DFT results

Formula & Symmetry & experimental value & Functional & Calculated band gap [eV] \\
\hline
Ca$_{7}$Sc$_{16}$TiSe$_{32}$ & C2/m & - & HSEsol & 1.00 \\
Ca2In2O5 & Pnma & - & HSE06 hybrid DFT & 2.68 \\
AgAlP2S6 & Fdd2 & - & HSE06 hybrid DFT & 3.14 \\
TaMn$_{3}$Ni$_{12}$ & P4/mmm & - & r2SCAN meta-GGA & 0.00 \\
ordered SnSe$_{0.5}$S$_{0.5}$ & Pmc2$_{1}$ & - & DD-r2SCANH with spin-orbit coupling & 0.95 \\
Ba2HgS3 & Pnma & - & HSE06 hybrid DFT & 2.33 \\
Sc$_{7}$Rh$_{2}$Te$_{2}$ & Imm2 & - & r2SCAN+rVV10 & 0.00 \\
RbAgSe4 & P212121 & band gap 1.58 eV (optical diffuse reflectance) & HSE06 hybrid DFT & 1.95 \\
Au5GeO4 & P21/c & - & HSE06 hybrid DFT & 0.91 \\
Ca$_{2}$CdSe$_{3}$ & Cc & - & G0W0 with spin-orbit coupling & 3.75 \\
AgMg2GaSe4 & I-42m & - & HSE06 hybrid DFT & 2.53 \\
NaGeBO$_{4}$ & I$\bar{4}$ & - & HSE06 hybrid DFT & 6.53 \\